DFT results

DFT-r2SCAN gives the (0001) surface plane of Ba<sub>2</sub>Pt<sub>3</sub>O<sub>8</sub> (space group R-3m) an ionization potential (IP) of 1.77 eV.

DFT-r2SCAN gives the (001) surface of ZnUO4 (space group Imma) an ionization potential (IP) of 7.18 eV.

DFT-r2SCAN predicts that the (001) surface plane of Ta<sub>2</sub>O<sub>5</sub> (space group C2/m) has an ionization potential (IP) of 8.89 eV.

r2SCAN+rVV10 gives the (001) surface of PaOI3 (space group C2/m) an ionization potential (IP) of 6.50 eV.

r2SCAN+U predicts that the (10-14) surface plane of calcite-type CrBO<sub>3</sub> has an ionization potential (IP) of 6.68 eV.

r2SCAN+rVV10 gives the (001) surface plane of BaB<sub>2</sub>O<sub>4</sub> (space group Pbcn) an ionization potential (IP) of 5.75 eV.

DFT-r2SCAN gives the (20-21) surface plane of La<sub>2</sub>IrTa<sub>3</sub>O<sub>12</sub> (space group P-31m) an ionization potential (IP) of 5.00 eV.

DFT-r2SCAN gives the (100) surface plane of orthorhombic BeSiN<sub>2</sub> an ionization potential (IP) of 5.91 eV.

DFT-r2SCAN predicts that the (001) surface plane of CsLaTi<sub>2</sub>O<sub>6</sub> (space group P4/mmm) has an ionization potential (IP) of 4.38 eV.

DFT-r2SCAN predicts that the (101) surface plane of Mo<sub>3</sub>Sb<sub>2</sub>O<sub>12</sub> (space group Pbcn) has an ionization potential (IP) of 6.82 eV.

DFT-r2SCAN predicts that the (001) surface plane of Ag<sub>2</sub>SiO<sub>3</sub> (space group C2/c) has an ionization potential (IP) of 5.59 eV.

r2SCAN+U gives the (001) surface plane of Cu<sub>3</sub>Ge<sub>2</sub>Nb<sub>2</sub>O<sub>12</sub> (space group P-1) an ionization potential (IP) of 7.32 eV.

DFT-r2SCAN gives the (210) surface plane of TlBa<sub>2</sub>NbO<sub>6</sub> (space group Fm-3m) an ionization potential (IP) of 5.29 eV.

DFT-r2SCAN predicts that the (011) surface plane of Sm<sub>3</sub>SbO<sub>7</sub> (space group Cmcm) (remark: 4f levels left out) has an ionization potential (IP) of 6.02 eV.

DFT-r2SCAN gives the (110) surface of ZnTa2O6 (space group P42/mnm) an ionization potential (IP) of 7.88 eV.

r2SCAN+U gives the (001) surface plane of Na<sub>2</sub>Cu(SO<sub>4</sub>)<sub>2</sub> (space group C2/m) an ionization potential (IP) of 7.58 eV.

r2SCAN+rVV10 predicts that the (010) surface plane of Zn<sub>3</sub>GaS<sub>4</sub>Cl (space group Cmc2<sub>1</sub>) has an ionization potential (IP) of 7.71 eV.

DFT-r2SCAN gives the (001) surface plane of Rb<sub>2</sub>PdGeO<sub>4</sub> (space group P-1) an ionization potential (IP) of 3.52 eV.

DFT-r2SCAN gives the (110) surface plane of ZnBeTe<sub>2</sub> (space group Cmmm) an ionization potential (IP) of 5.51 eV.

DFT-r2SCAN gives the (10-1) surface plane of CaO<sub>2</sub> (space group C2/c) an ionization potential (IP) of 5.02 eV.

DFT-r2SCAN gives the (102) surface of BeGa2GeAs4 (space group I-42m) an ionization potential (IP) of 5.18 eV.

DFT-r2SCAN predicts that the (100) surface plane of NaBa<sub>2</sub>AlO<sub>4</sub> (space group Cmc2<sub>1</sub>) has an ionization potential (IP) of 4.49 eV.

r2SCAN+U+rVV10 gives the (100) surface plane of Ti(OH)<sub>4</sub> (space group Fdd2) an ionization potential (IP) of 7.43 eV.

r2SCAN+rVV10 gives the (010) surface plane of Zn<sub>2</sub>InAsTe<sub>2</sub> (space group Imm2) an ionization potential (IP) of 5.22 eV.

r2SCAN+rVV10 predicts that the (1 1 0) surface plane of Cd₂RuCl₆ (space group Pnnm, No. 58) has an ionization potential (IP) of 5.79 eV.

r2SCAN+rVV10 gives the (001) surface plane of CuGa<sub>4</sub>As<sub>3</sub>Te<sub>2</sub> (space group I-4m2) an ionization potential (IP) of 5.29 eV.

DFT-r2SCAN predicts that the (101) surface plane of RbLaSiO<sub>4</sub> (space group Pnma) has an ionization potential (IP) of 4.74 eV.

DFT-r2SCAN predicts that the (010) surface plane of α-BiTaO<sub>4</sub> has an ionization potential (IP) of 5.60 eV.

DFT-r2SCAN predicts that the (10-11) surface plane of Tl<sub>2</sub>SiF<sub>6</sub> (space group R-3m) has an ionization potential (IP) of 7.42 eV.

DFT-r2SCAN predicts that the (10-12) surface of Ba3HgNb2O9 (space group P-3m1) has an ionization potential (IP) of 5.48 eV.

As measured, the (100) surface of GeSe (Pnma) has an ionisation energy of 5.12 eV (orthorhombic layered, (100) face, UPS). r2SCAN+D4 gives the (100) surface plane of orthorhombic GeSe an ionization potential (IP) of 5.01 eV.

DFT-r2SCAN predicts that the (110) surface of Ba2CdN2 (space group I4/mmm) has an ionization potential (IP) of 2.72 eV.